Calculated properties

In$_{2}$SeS (space group R3m, no. 160), two-dimensional crystal, 1L nanosheet; PBE+D3 (remark: doubtful: it includes the strain energy of another functional's geometry); E$_{form}$: -0.52 eV/atom
CoWP(010) (space group Pnma, no. 62), 3.8 Å thick film; DFT (r2SCAN); electronic DOS in a window of about ±0.2 eV centered on the Fermi energy: 0.902 states/eV per atom
rocksalt TiC(001) (space group Fm-3m, no. 225), 12.9 Å thick film; DFT (PBEsol); electron work function: 4.62 eV; vs expt.: work function = 3.8 eV ((001) face, experiment quoted from Oshima et al.)
Cu$_{2}$STe (space group P4mm, no. 99), two-dimensional crystal, 2-layer stack; PBE+D3(BJ); electronic DOS in a window of about ±0.2 eV centered on the Fermi energy: 0.637 states/eV per atom
Al2AsP (space group P3m1), neutral Al interstitial, 48-atom cell, from the pure elements; DFT (LDA) (remark: doubtful); formation energy E$_{f}$: 3.07 eV
InAl2GaAs3Sb (space group Cm), (010) surface, 6.2 Å film; DFT (PBEsol); electron affinity (EA): 4.87 eV
L12 ScPt3 (space group Pm-3m), (111) surface, 9.2 Å film; DFT (r2SCAN); electronic DOS in a window of about ±0.2 eV centered on the Fermi energy: 0.908 states/eV per atom
BiPd (space group P6$_{3}$/mmc, no. 194), neutral vacancy on the Pd sublattice, 32-site supercell; DFT (r2SCAN); average outward relaxation of the first-neighbor shell around the defect: -0.045 Å; maximum displacement of a host atom from its unrelaxed position: 0.068 Å
Sn$_{3}$ZnO$_{4}$ (space group Pmm2, no. 25); DFT (r2SCAN) (remark: doubtful: it includes the strain energy of another functional's geometry); E$_{form}$: -1.37 eV/atom
FeB-type HfSi(100) (space group Pnma, no. 62), 13.8 Å thick film; optB88-vdW; electronic DOS in a window of about ±0.2 eV centered on the Fermi energy: 0.471 states/eV per atom
B1 VC(001), 22.6 Å thick film; DFT (r2SCAN); electron work function: 4.26 eV; vs expt.: VC (Fm-3m): work function = 3.85 eV (298 K)
AgIn (space group P-6m2, no. 187); WC (remark: doubtful: it includes the strain energy of another functional's geometry); E$_{form}$: 0.03 eV/atom
Li6Cl5Br (space group P2/m), neutral Cl vacancy (site 2 of 3), 24-atom cell; HSE06@PBE; computed largest spacing between adjacent energy levels near the Fermi level: 3.249 eV; computed HOMO-LUMO gap: 0.818 eV; cell spin magnetic moment: 1 μB; largest local magnetic moment (spin contribution): 0.016 μB
NbMn, slab model of the (010) surface, thickness ≈ 11 Å, indexed as {110} in the underlying cubic cell; DFT (PBE); magnetic moment per atom: 0.42 Bohr magnetons per atom
CoIrNi$_{2}$Si$_{8}$ (space group R-3m, no. 166); DFT (PBEsol); computed VBM–CBM gap: 0.00 eV
TiN(110), 9.0 Å thick film; DFT (PBEsol) (remark: doubtful: it includes the strain energy of another functional's geometry); surface energy per unit area: 2.92 J/m^2